DFT results

Calculations on Cd2HgSe3 (I-4m2, no. 119) with Stillinger-Weber (force field) yield a lowest optical phonon at the zone centre (negative if imaginary) of 65.95 cm⁻¹. Calculations on InN (F-43m) with DFT-PBE yield a shear modulus (Hill average) of 51.85 GPa, a Young's modulus (Hill average) of 136.1 GPa, an elastic constant C11 of 158.5 GPa, an elastic constant C12 of 102.2 GPa and an elastic constant C44 of 77.94 GPa. In experiments on RbBSe3 (P21/c), a = 7.279, b = 12.385, c = 6.169 Å (X-ray diffraction, on the paper's own axes). Calculations on RbBSe3 (P2_1/c, no. 14) ((100) biaxial strain, ε = +0.8%) with DFT (r2SCAN) yield a lattice constant a of 7.322 Å, a lattice constant b of 12.60 Å, a lattice constant c of 6.274 Å, a density of 3.951 g/cm³, a mean distance to the nearest neighbour of 2.358 Å and a shortest distance from Se to its first shell of neighbours of 2.048 Å. With r2SCAN+rVV10, we obtain for ordered GaTe0.5Se0.5 (P3m1, no. 156) (remark: doubtful: it includes the strain energy of another functional's geometry) an energy relative to the P-6m2 order with 30% unlike pairs of 0.121 meV/atom. Calculations on AgCu2Cl3 (I-4m2, no. 119) with GFN1-xTB (tight binding) yield a bulk modulus of 54 GPa. Calculations on ZnAl2 (P-3m1) with PET-OMAD-S (machine-learned potential) (remark: without LO-TO splitting) yield a highest zone-center phonon frequency of 281 cm-1. Calculations on AgSbI4 (P3m1, no. 156) with PBE+D3(BJ) (remark: without LO-TO splitting) yield a highest zone-center phonon frequency of 164 cm-1. With GLLB-SC, we obtain for beta-Si3N4 (shear strain of +4.5% between the [11-20] and [1-100] directions) a hole mass (harmonic mean over directions) of 1.243 m_e. With r2SCAN+rVV10, we obtain for PtNiSi2 (Pmc2_1, no. 26) (+2% [010] uniaxial strain) (remark: doubtful: it includes the strain energy of another functional's geometry) an energy relative to the unstrained cell of 5.967 meV/atom. Measurements on Cu3Sn (ε) find a formation enthalpy of -33 kJ/mol (298 K). Calculations on gamma-Cu3Sn (Fm-3m) with DFT-PBEsol yield a formation energy of 0.03 eV/atom. With GW (G₀W₀@PBE), we obtain for InBNP (P-6m2, no. 187) a calculated band gap of 0.80 eV. With DFT-PBE, we obtain for VNbO4 (I4_1md, no. 109) (ferromagnetically ordered) a net magnetic moment of 0.33 μB/atom.